Simulation summary

With PBEsol, we obtain for RuCoIr (I4mm) a D$_{calc}$ of 15.49 g/cm3, a nearest-neighbor distance averaged over all atoms of 2.558 Å, a lattice constant a of 2.642 Å and a mean distance between the iridium site and the 12 closest atoms of 2.629 Å. Experimentally, Si3N4 (P63/m) has a volume of 10.40 Å³/atom (295 K, diffraction). Calculations on beta-silicon nitride with CHGNet 0.3.0+D3(BJ) (machine-learned potential) yield a cell volume per atom of 10 Å3/atom. As measured, HfTiO4 (orthorhombic, Pbcn) has an optical gap of 3.42 eV (film, annealed, indirect allowed transition, XPS Hf:Ti 0.38:0.62, optical absorption). With r2SCAN, we obtain for hafnium titanate (I$\bar{4}$m2) ((001) in-plane biaxial strain of +2.4%, no out-of-plane cell relaxation) a theoretical E$_{gap}$ of 2.5 eV. Calculations on NiRu$_2$ (I4/mmm) with PBEsol yield a D$_{calc}$ of 11.56 g/cm3, a nearest-neighbor distance averaged over all atoms of 2.590 Å, a lattice constant a of 2.634 Å, a lattice parameter c of 10.80 Å and a mean distance between the ruthenium site and the 12 closest atoms of 2.605 Å. As measured, unstrained SiC (3C, F-43m) has a smallest direct gap of 6.0 eV (298 K). With PBE0@PBE, we obtain for 2H-SiC (P63mc) (-1.5% uniaxial strain along [11-20], other dimensions held) a theoretical minimum direct band gap of 5.794 eV. Experiment gives Zr (P63/mmc) a volume of 23.28 Å³/atom (diffraction). With EAM (force field), we obtain for α-Zr (P63/mmc) a cell volume per atom of 23 Å3/atom. Calculations on Cd$_3$CTe (Pmmm) with PBEsol+SOC yield a density of states within about 0.2 eV of the Fermi energy of 0.242 states/eV per atom. With PBE, we obtain for Pb4C3Ge (P3m1) (remark: doubtful: it includes the strain energy of another functional's geometry) a formation energy from the elements of 1.3 eV/atom. Calculations on Zr$_4$PtZn (C2/m) (under uniaxial strain of +3% in the [100] direction) with PBEsol yield a distance from zirconium to the furthest atom in its first coordination sphere of 3.839 Å and a mean strain normal to the load axis of -1.132 %. Calculations on Sr$_4$ScNbS$_8$ (C2/m) with PBE yield a D$_{calc}$ of 3.461 g/cm3, a nearest-neighbor distance averaged over all atoms of 2.600 Å, a lattice constant a of 15.85 Å, a b-axis length of 4.869 Å, a lattice parameter c of 9.722 Å and a cell angle beta (conventional cell) of 107.7 deg. Calculations on CdZn$_2$S$_3$ (Imm2) with HSE06@PBE yield a theoretical E$_{gap}$ of 2.6 eV. With GW (G0W0 from PBE), we obtain for tetragonal perovskite lead titanate ((100) in-plane biaxial strain of +3.6%, no out-of-plane cell relaxation) a theoretical minimum direct band gap of 3.979 eV. Calculations on Lu$_2$HfSiO$_7$ (Cm) with PBEsol yield a mean distance between the lutetium site and the 6 closest atoms of 2.242 Å. Experimentally, BeSiN2 (Pna21) at ambient pressure has a volume of 8.36 Å³/atom (diffraction). Calculations on wurtzite-derived beryllium silicon nitride (at 2.5 GPa) with SevenNet-l3i5 (machine-learned potential) yield a cell volume per atom of 8 Å3/atom. Calculations on PdNiGeSi (P2$_1$/m) ((001) in-plane biaxial strain of +4.5%, no out-of-plane cell relaxation) with PBE yield a nearest-neighbor distance averaged over all atoms of 2.433 Å, a shortest Pd–X distance (X in the first shell) of 2.488 Å and a distance from palladium to the furthest atom in its first coordination sphere of 2.963 Å. With rev-vdW-DF2, we obtain for W$_2$Mo$_2$SeTe$_7$ (P3m1) a lattice constant a of 3.516 Å, a lattice parameter c of 27.98 Å, a D$_{calc}$ of 8.490 g/cm3, a nearest-neighbor distance averaged over all atoms of 2.710 Å, a shortest Te–X distance (X in the first shell) of 2.732 Å and a distance from tellurium to the furthest atom in its first coordination sphere of 2.746 Å. With PBE+U, we obtain for Ag$_2$CoMn$_3$O$_8$ (R3m) a lattice constant a of 6.050 Å and a lattice parameter c of 15.62 Å. Calculations on Y$_4$P$_2$S$_3$ (P$\bar{6}$m2) with MACE-MPA-0 (machine-learned potential) (remark: without LO-TO splitting) yield a top zone-centre optical mode of 359 cm^-1. Calculations on CdZnO$_2$ (Pmc2$_1$) (ε = +1.5% along [100], all other strain components zero) with PBE (remark: doubtful: the gap is so narrow that the bands may be crossed or inverted) yield a theoretical E$_{gap}$ of 0.1 eV. Calculations on HfTi$_3$AlN$_3$ (P$\bar{3}$m1) (under uniaxial strain of +3.6% in the [0001] direction) with LDA yield a mean strain normal to the load axis of -0.754 %. Measurements on Ba2LaCu3O7 (Pmmm) find a = 3.897, b = 3.934, c = 11.791 Å (X-ray powder diffraction, on the paper's own axes). Calculations on La-123 (Pmmm) (at 2.5 GPa) with r2SCAN yield a lattice constant a of 3.860 Å, a b-axis length of 3.907 Å, a lattice parameter c of 11.65 Å, a D$_{calc}$ of 6.768 g/cm3, a nearest-neighbor distance averaged over all atoms of 2.094 Å and a shortest O–X distance (X in the first shell) of 1.848 Å. With PBE0@PBE, we obtain for Mg4ZrN4 (P-43m) (+1.5% biaxial strain in the (001) plane) a theoretical E$_{gap}$ of 4.1 eV. Calculations on PtPdNi2Ge4 (Pm) (-1% biaxial strain in the (001) plane) with PBEsol yield a cell volume per atom of 14 Å3/atom. Calculations on GeSiO$_4$ (F$\bar{4}$3m) with r2SCAN yield a D$_{calc}$ of 2.431 g/cm3, a nearest-neighbor distance averaged over all atoms of 1.622 Å, a lattice constant a of 7.663 Å and a mean distance between the germanium site and the 4 closest atoms of 1.714 Å. Calculations on Pd$_3$Au (I4/mmm) with PBEsol yield a density of states within about 0.2 eV of the Fermi energy of 1.398 states/eV per atom. With PBE0, we obtain for Zn$_5$Se$_2$Te$_3$ (I$\bar{4}$m2) a theoretical E$_{gap}$ of 2.4 eV. Calculations on Zr$_4$CdAlC$_2$ (P$\bar{6}$m2) ((0001)-plane biaxial strain: +1.5%) with PBE yield a lattice constant a of 3.371 Å, a lattice parameter c of 14.84 Å, a D$_{calc}$ of 6.007 g/cm3, a nearest-neighbor distance averaged over all atoms of 2.516 Å, a shortest Cd–X distance (X in the first shell) of 3.224 Å and a distance from cadmium to the furthest atom in its first coordination sphere of 3.371 Å. Calculations on L12 trinickel silicide ((001)-plane biaxial strain: +2%) with PBEsol yield a cell volume per atom of 11 Å3/atom. With revPBE, we obtain for CdTi$_2$SnO$_6$ (R3) (remark: doubtful: it includes the strain energy of another functional's geometry) a formation energy from the elements of -2.1 eV/atom. Calculations on Cd$_2$SnMgO$_4$ (Pmm2) with PBE0@PBE yield a theoretical minimum direct band gap of 3.243 eV. With PBEsol, we obtain for Co2PtPd (Pmmm) a density of states within about 0.2 eV of the Fermi energy of 1.156 states/eV per atom, an average Fermi velocity of 3.114 10⁵ m/s, a spin polarisation near the Fermi level of -68.66 % and a highest spin magnetic moment among all atomic sites of 1.872 μ_B. With PET-MAD-S 1.6 (machine-learned potential), we obtain for Ga3PAs2 (P3m1) an elastic tensor component C$_{44}$ of 37.94 GPa, a ν (Hill average) of 0.237, a theoretical Vickers hardness (H$_v$, empirical model) of 6.505 GPa, a longitudinal sound velocity v$_l$ (polycrystalline) of 5.036 km/s, an isotropic aggregate V$_S$ of 2.958 km/s and a Debye temperature derived from elastic moduli of 348.8 K.